DFT results

Q: What does PBE give for Ca₂CuSbO₄ (P4/mmm, #123)?
A: The formation energy is -1.69 eV per atom.

Q: What does PBEsol give for CsGeBrI₂ (Pm, #6) (in the unit cell of CsGeClI₂)?
A: The mean distance to the nearest neighbour is 2.971 Å and the mean distance from the Br site to its first shell of neighbours is 2.573 Å.

Task: estimate the PBE result for intermetallic NbCu (P6₃/mmc, #194).
Answer: formation energy 0.58 eV per atom

Task: estimate the PBE result for ZnSiO₃ (R32, #155) ((0001)-plane biaxial strain: +2%).
Answer: mean electron effective mass 0.29 electron masses

Task: estimate the GFN1-xTB (tight binding) result for niobium molybdenum tungsten selenide (NbMo₂WSe₈) (Pmm2, #25) ((010)-plane biaxial strain: +0.75%).
Answer: density of states within about 0.4 eV of the Fermi level 0.389 states/eV per atom, energy relative to the unstrained cell 1.141 meV/atom and mean in-plane stress, positive in tension 1.149 GPa

Q: What does PBE give for LaGeAlTiO₆ (F-43m, #216)?
A: The formation energy is -2.67 eV per atom.

Q: What does PET-MAD-S 1.6 (machine-learned potential) give for tungsten carbide (WC) (P6₃mc, #186)?
A: The volume is 12.5 Å³ per atom.
Measurements on WC (P-6m2) find a volume of 10.32 Å³/atom (diffraction).

Q: What does HSEsol give for lanthanum iron scandium oxide (La₂FeScO₆) (P4/mmm, #123) (in the unit cell of La₂FeAlO₆)?
A: The calculated band gap is 0.00 eV.

Q: What does LDA give for barium titanium tin oxide (Ba₂TiSnO₆) (P4/mmm, #123) (ε_[100] = +1%, uniaxial)?
A: The calculated smallest direct gap is 2.814 eV.

Q: What does LDA (VWN) give for W2SSe3 (P3m1)?
A: The calculated band gap is 0.75 eV.

Q: What does WC give for intermetallic RuPt (P4/mmm, #123) ((001)-plane biaxial strain: +1.6%) (remark: doubtful)?
A: The energy relative to the unstrained cell is 9.692 meV/atom.

Task: estimate the r2SCAN result for NiAs-type MoN (P63/mmc) (+1.5% uniaxial strain along [1-100], other dimensions held).
Answer: density of states within about 0.2 eV of the Fermi level 0.450 states/eV per atom and mean Fermi velocity 7.186 10⁵ m/s

Task: estimate the PBE result for intermetallic RuCoAl₂ (Fm-3m, #225) (ε_[111] = -2.4%, uniaxial).
Answer: density of states within about 0.2 eV of the Fermi level 0.506 states/eV per atom, mean Fermi velocity 4.714 10⁵ m/s, energy relative to the unstrained cell 7.481 meV/atom and uniaxial stress, positive in tension -8.171 GPa

Task: estimate the revPBE result for O3-NaCoO₂ (R-3m, #166).
Answer: elastic constant C33 213.6 GPa, elastic constant C44 69.65 GPa, Poisson's ratio (Hill average) 0.243, longitudinal speed of sound in a polycrystal 7.235 km/s, transverse speed of sound in a polycrystal 4.213 km/s and elastic Debye temperature 647.5 K

Task: estimate the PBE result for Cu2ZnSnO4 (P-3m1).
Answer: density of states within about 0.2 eV of the Fermi level 0.621 states/eV per atom and largest spin moment on one atom 0.000 μB

Q: What does PET-OMAD-S+D3(BJ) (machine-learned potential) give for Ga3AlP3As (Amm2) (-2.4% uniaxial strain along [100])?
A: The volume is 20.0 Å³ per atom.

Task: estimate the PBEsol result for barium selenide (BaSe₃) (P-42₁m, #113) (uniaxial strain ∥ [100]: +3%, transverse dimensions constant) (remark: doubtful).
Answer: static dielectric constant 17.1

Q: What does PBE give for Fe6GaSn (P-6m2)?
A: The density of states within about 0.2 eV of the Fermi level is 0.588 states/eV per atom, the spin polarisation near the Fermi level is -24.79 % and the largest spin moment on one atom is 2.249 μB.

Task: estimate the GFN1-xTB (tight binding) result for zirconium titanium oxide (ZrTi₃O₈) (Immm, #71) ((001)-plane biaxial strain: +1%).
Answer: volume 9.9 Å³ per atom

Q: What does LDA give for molybdenum aluminum germanide (Mo₆AlGe) (Pm-3, #200)?
A: The formation energy is -0.25 eV per atom.

Q: What does PBEsol give for TiHf2NbSi4 (Pmmm) (+2.4% shear strain between [010] and [001])?
A: The density of states within about 0.2 eV of the Fermi level is 0.523 states/eV per atom, the energy relative to the unstrained cell is 0.170 meV/atom and the shear stress is 0.203 GPa.

Task: estimate the r2SCAN result for intermetallic W₃Ta₃PtAg (Pmmm, #47) ((001)-plane biaxial strain: -0.75%).
Answer: lattice constant a 3.407 Å, lattice constant b 4.384 Å, lattice constant c 8.830 Å, density 17.59 g/cm³, mean distance to the nearest neighbour 2.769 Å and shortest distance from Pt to its first shell of neighbours 2.776 Å

Task: estimate the PBE+D3(BJ) result for TaMoS4 (P-6m2) (+0.5% biaxial strain in the (0001) plane).
Answer: calculated band gap 0.00 eV

Task: estimate the HSE06@PBE result for Cd₃AlGaSnO₈ (Cm, #8) ((010)-plane biaxial strain: -2%).
Answer: calculated band gap 2.18 eV

Task: estimate the MACE-MPA-0 (machine-learned potential) result for IrPt2PdSi4 (Pm).
Answer: shear modulus (Hill average) 75.92 GPa, Young's modulus (Hill average) 200.7 GPa, Poisson's ratio (Hill average) 0.321, longitudinal speed of sound in a polycrystal 5.094 km/s, transverse speed of sound in a polycrystal 2.614 km/s and elastic Debye temperature 353.7 K

Task: estimate the r2SCAN result for magnesium zinc oxide (MgZn₃O₄) (Pc, #7).
Answer: density 4.981 g/cm³, mean distance to the nearest neighbour 1.967 Å, lattice constant a 6.120 Å, lattice constant b 5.622 Å, lattice constant c 6.134 Å and β of the conventional cell 116.0 °

Q: What does PBE+D3(BJ) give for Se (P3₁21, #152)?
A: The calculated band gap is 0.46 eV.
As measured, it has a band gap of 1.77 eV (hexagonal).

Q: What does rev-vdW-DF2 give for Zr₂Mo₃C₃Sn₂ (P3m1, #156)?
A: The volume is 18.0 Å³ per atom.

Q: What does r2SCAN give for Zr2CIn MAX phase (P63/mmc)?
A: The density of states within about 0.2 eV of the Fermi level is 0.268 states/eV per atom.

Q: What does LDA give for Ti₄Si₃Ge (P2/m, #10) (at a pressure of 5 GPa)?
A: The calculated band gap is 0.00 eV.

Task: estimate the PBE result for W5GeSi9 (Imm2) (-3.6% uniaxial strain along [010], other dimensions held).
Answer: calculated band gap 0.00 eV

Q: What does r2SCAN+D3(BJ) give for LiAgGeS₃ (P2₁, #4) (remark: doubtful: it includes the strain energy of another functional's geometry)?
A: The formation energy is -0.72 eV per atom.